Computed values

Formula & Space group & System & Theory & Result & lab value \\
\hline
Ba2PbBi2 & Ibam, orthorhombic & - & r2SCAN & calculated minimum direct band gap 0.257 eV & - \\
BaPbTi2O6 & Amm2, orthorhombic & - & PBEsol & calculated minimum direct band gap 2.467 eV & - \\
RbBrCl2 & R-3m, rhombohedral & under biaxial strain of +1% in the (0001) plane & rMGGAC & calculated minimum direct band gap 3.414 eV & - \\
Li2AlBSe4 & I-4, tetragonal & - & HSE06 & calculated minimum direct band gap 3.499 eV; directional harmonic mean hole mass ⟨1/mh*⟩⁻¹ 0.454 mₑ & - \\
monoclinic InTaO4 & - & under biaxial strain of +2% in the (010) plane & DD-RSH-CAM & calculated minimum direct band gap 6.182 eV; median optical transition energy 10.66 eV & - \\
CsBiCl6 & R-3m, rhombohedral & - & HSE06 & calculated minimum direct band gap 1.992 eV & - \\
coronene (C24H12) & - & - & HISS & calculated minimum direct band gap 3.320 eV & C24H12 (P21/c): optical gap = 2.8 eV (film, 100 nm, electron energy-loss spectroscopy) \\
Pb2CdSn3S6 & C2/m & - & HSE06 & calculated minimum direct band gap 0.746 eV & - \\
WSe2 & P-6m2 & +3.6% shear strain between [11-20] and [1-100] & GFN1-xTB (tight binding) & calculated minimum direct band gap 1.990 eV & unstrained WSe2 (P63/mmc): smallest direct gap = 1.62 eV (spectroscopic ellipsometry) \\
PbGeS2O8 & R-3m, rhombohedral & - & HSE06 & calculated minimum direct band gap 4.472 eV & - \\
monoclinic AgCNS & - & -3% axial strain in the [100] direction & GW (G0W0 from r2SCAN) & calculated minimum direct band gap 4.167 eV & - \\
SrBa4O5 & C2/m, monoclinic & - & HSE06 & calculated minimum direct band gap 3.513 eV & - \\
C14H16Cl2N2O6 & P-1, triclinic & - & HSE06+D3(BJ) & calculated minimum direct band gap 2.488 eV & - \\
C8H7IO2Ru & P-1, triclinic & - & optB88-vdW & calculated minimum direct band gap 2.212 eV & - \\
C3H9ClSi & P2_1/m, monoclinic & external pressure of 2 GPa & optB88-vdW & calculated minimum direct band gap 6.213 eV & - \\
SbOBr & P4/nmm, tetragonal & - & PBEsol & calculated minimum direct band gap 2.130 eV & - \\
BaSrIn4O8 & P-31m, trigonal & - & MS2 & calculated minimum direct band gap 1.523 eV & - \\
LuAgO2 & P6_3/mmc, hexagonal & - & mBJ & calculated minimum direct band gap 3.447 eV & - \\
C4H7I2NS2 & Cc, monoclinic & external pressure of 2.5 GPa & HSE06+D3(BJ) & calculated minimum direct band gap 3.356 eV & - \\
As4S5 & P21/m & - & HSE06+D3 & calculated minimum direct band gap 2.978 eV & - \\
SrCaPb & Pnma, orthorhombic & [010]–[001] shear strain: +2.4% & LDA & calculated minimum direct band gap 0.338 eV & - \\
ZnGaAlS4 & I-4, tetragonal & under biaxial strain of -1.2% in the (001) plane & r2SCAN & calculated minimum direct band gap 3.552 eV & - \\
Sr2Pb4O4BrCl3 & P1, triclinic & under biaxial strain of -2% in the (001) plane & r2SCANh & calculated minimum direct band gap 3.343 eV & - \\
spinel CdAl2O4 & Fd-3m & at 4 GPa & B1WC & calculated minimum direct band gap 4.363 eV & - \\
C7H12Cl6N6O6 & C2, monoclinic & - & r2SCAN+D4 & calculated minimum direct band gap 4.413 eV & - \\
NiPbH6 & R-3m, rhombohedral & - & B1WC & calculated minimum direct band gap 3.115 eV & - \\
Cs2RbKCd4P4 & C2/m, monoclinic & under biaxial strain of +1% in the (010) plane & r2SCAN & calculated minimum direct band gap 0.578 eV & - \\
LuCuO3 & Pbcm & +2.25% shear strain between [010] and [001] & r2SCAN-L & calculated minimum direct band gap 1.086 eV & - \\
Cd5ZnS5Te & P3m1 & - & M08-HX & calculated minimum direct band gap 2.779 eV & - \\
C4H11NO2Se & Pmn2_1, orthorhombic & - & DSH & calculated minimum direct band gap 8.310 eV & - \\
Ba4SO3 & P-43m & - & PBEsol & calculated minimum direct band gap 2.295 eV & - \\
Ag2SbAlTe4 & C2, monoclinic & - & r2SCAN+D3(BJ) & calculated minimum direct band gap 1.127 eV & - \\